First-principles data

1. monoclinic ordered Ge$_{0.75}$Si$_{0.25}$O$_{2}$ (space group C2/m), +2.25% strain along the [100] axis, no transverse cell relaxation: GGA-PBEsol m$_{e}$* 0.28 m0
2. LiCaInF6 (space group P-31c), on the lattice of LiCaGaF6: PBE0@PBE calculated direct band gap 8.776 eV
3. δ-WC: GGA-PBEsol density of states within about 0.2 eV of the Fermi energy 0.146 states/eV per atom, Hill shear modulus 296.5 GPa, VRH Young's modulus 716.4 GPa, c$_{11}$ 736.9 GPa, c$_{12}$ 243.5 GPa, c$_{13}$ 188.4 GPa [lab value: shear modulus = 282 GPa (hexagonal), Young's modulus = 696 GPa (simple hexagonal), C11 = 720 GPa (single crystal), C12 = 254 GPa (single crystal), C13 = 267 GPa (single crystal)]
4. Cs (space group P63/mmc): GGA-PBE volume 117.2 Å³/atom [lab value: Cs (Im-3m): volume = 111.66 Å³/atom (78 K, diffraction)]
5. BaBiO3 (space group Pm-3m): revTPSS density of states within about 0.2 eV of the Fermi energy 0.161 states/eV per atom, total-energy difference E − E_C2/m 22.51 meV per atom
6. rhombohedral ordered Cd$_{0.5}$Mg$_{0.5}$S$_{0.5}$Se$_{0.5}$ (space group R3m): GGA-PBEsol min. optical phonon freq. at Γ (imag. as negative) 53.59 cm-1
7. orthorhombic TiSi$_{2}$O$_{6}$ (space group C222): RPBE enthalpy of formation -2.66 eV per atom
8. W (space group Im-3m): GGA-PBEsol density of states within about 0.2 eV of the Fermi energy 0.456 states/eV per atom, mean magnitude of the group velocity on the Fermi surface 8.238 10⁵ m/s, Hill shear modulus 156.7 GPa, VRH Young's modulus 404.8 GPa, c$_{11}$ 544.0 GPa, c$_{12}$ 214.1 GPa [lab value: shear modulus = 151.4 GPa (single crystal, maximum over crystal directions), Young's modulus = 407 GPa (bcc, 293 K), C11 = 501 GPa (bcc, single crystal, 298 K), C12 = 198 GPa (bcc, single crystal, 298 K)]
9. orthorhombic ordered Ge$_{0.25}$Si$_{0.75}$ (space group Pmm2): PET-OMAD-S (machine-learned potential) volume 20.6 Å³/atom
10. Li2SrNb2O7 (space group Cmcm), +0.75% biaxial strain in the (001) plane: GGA-PBE longest O–neighbour distance in the first coordination sphere 2.231 Å, relative change in the (001) interplanar spacing -0.483 %
11. rhombohedral SnZnO$_{3}$ (space group R3c), (0001)-plane biaxial strain: +3%, cell clamped out of plane: HSE06@PBE calculated direct band gap 2.283 eV [lab value: unstrained SnZnO3 (R3c): band gap = 3.4 eV]
12. rhombohedral Ti$_{3}$Lu$_{4}$O$_{12}$ (space group R$\bar{3}$): GGA-PBEsol m$_{e}$* 1.42 m0